DFT results

With HSE, we obtain for monoclinic InAl$_3$P$_2$SbAs (Cm, no. 8) ((100) plane strained biaxially by +1%) a volume of 25 Å³/atom. Experiment gives unstrained CeN (Fm-3m) a volume of 15.73 Å³/atom (diffraction). Calculations on CeN (Fm-3m) (-1% biaxial strain in the (111) plane) with LAK yield a volume of 16 Å³/atom.